V2Fe (No. 139); PBEsol; longitudinal wave velocity of the polycrystalline aggregate 6.838 km/s; transverse elastic wave velocity in the polycrystal 3.408 km/s; elastic Debye temperature θD 499.6 K
Ta3Ni (No. 223); EAM (force field); longitudinal wave velocity of the polycrystalline aggregate 3.554 km/s; transverse elastic wave velocity in the polycrystal 1.608 km/s; elastic Debye temperature θD 211.8 K
Ag7Cd (No. 225), on the lattice of Ag7In; SevenNet-0 (machine-learned potential); longitudinal wave velocity of the polycrystalline aggregate 3.252 km/s; transverse elastic wave velocity in the polycrystal 1.231 km/s; elastic Debye temperature θD 157.0 K
Fe2O3 (No. 206); r2SCAN (remark: doubtful); longitudinal wave velocity of the polycrystalline aggregate 7.746 km/s; transverse elastic wave velocity in the polycrystal 3.926 km/s; elastic Debye temperature θD 597.4 K; vs experimental value: Fe2O3 (R-3c): longitudinal speed of sound 7.91 km/s (298 K), Debye temperature 660 K (calorimetric, low-temperature limit); Fe2O3 (hematite, R-3c): transverse speed of sound 4320 m/s, or 4.32 km/s (isotropic average, natural mineral)
MgTaCo2 (No. 225), on the lattice of MgTaRu2; MACE-MPA-0 (machine-learned potential); longitudinal wave velocity of the polycrystalline aggregate 4.483 km/s; transverse elastic wave velocity in the polycrystal 2.518 km/s; elastic Debye temperature θD 334.8 K
Pd (Fm-3m); EAM (force field); longitudinal wave velocity of the polycrystalline aggregate 4.659 km/s; transverse elastic wave velocity in the polycrystal 2.028 km/s; elastic Debye temperature θD 278.3 K; vs experimental value: longitudinal speed of sound 4540 m/s (fcc, 293 K), transverse speed of sound 1900 m/s (fcc), Debye temperature 275 K (from elastic constants, elastic constants extrapolated to 0 K)
Zr3Rh (No. 223), on the lattice of Nb3Rh; PET-OMat-S (machine-learned potential); longitudinal wave velocity of the polycrystalline aggregate 5.521 km/s; transverse elastic wave velocity in the polycrystal 2.111 km/s; elastic Debye temperature θD 275.6 K; vs experimental value: unstrained Zr3Rh (amorphous): Debye temperature 190 K (calorimetric, heat capacity)
Rh7Al (No. 225); PET-MAD-S 1.6 (machine-learned potential); longitudinal wave velocity of the polycrystalline aggregate 6.042 km/s; transverse elastic wave velocity in the polycrystal 3.431 km/s; elastic Debye temperature θD 475.5 K
CoIr3 (No. 221); PET-OMat-S (machine-learned potential); longitudinal wave velocity of the polycrystalline aggregate 5.060 km/s; transverse elastic wave velocity in the polycrystal 2.947 km/s; elastic Debye temperature θD 407.3 K
La3Cu4Ge4 (No. 217); SevenNet-l3i5 (machine-learned potential); longitudinal wave velocity of the polycrystalline aggregate 3.779 km/s; transverse elastic wave velocity in the polycrystal 1.765 km/s; elastic Debye temperature θD 218.0 K
IrPd3 (No. 221); PET-OMat-S (machine-learned potential); longitudinal wave velocity of the polycrystalline aggregate 4.506 km/s; transverse elastic wave velocity in the polycrystal 2.261 km/s; elastic Debye temperature θD 306.2 K
Mg2GdLi (No. 139); r2SCAN; longitudinal wave velocity of the polycrystalline aggregate 3.633 km/s; transverse elastic wave velocity in the polycrystal 1.830 km/s; elastic Debye temperature θD 209.3 K
NaBaCdSb (No. 216); PET-OMat-S+D3(BJ) (machine-learned potential); longitudinal wave velocity of the polycrystalline aggregate 2.810 km/s; transverse elastic wave velocity in the polycrystal 1.452 km/s; elastic Debye temperature θD 152.8 K
V2Cu3Pd3 (No. 69); r2SCAN; longitudinal wave velocity of the polycrystalline aggregate 4.888 km/s; transverse elastic wave velocity in the polycrystal 2.305 km/s; elastic Debye temperature θD 322.7 K
ZrSi5N8 (No. 216); SevenNet-0+D3(BJ) (machine-learned potential); longitudinal wave velocity of the polycrystalline aggregate 9.819 km/s; transverse elastic wave velocity in the polycrystal 4.466 km/s; elastic Debye temperature θD 713.9 K
gadolinium gallium garnet (Gd3Ga5O12); PET-OMat-S (machine-learned potential); longitudinal wave velocity of the polycrystalline aggregate 6.080 km/s; transverse elastic wave velocity in the polycrystal 3.354 km/s; elastic Debye temperature θD 482.8 K; vs experimental value: longitudinal speed of sound 6.393 km/s (garnet, single crystal, 298 K, Hill average of single-crystal constants, adiabatic, ultrasonic pulse), transverse speed of sound 3.529 km/s (garnet, single crystal, 298 K, Hill average of single-crystal constants, adiabatic, ultrasonic pulse), Debye temperature 515 K (garnet, from elastic constants)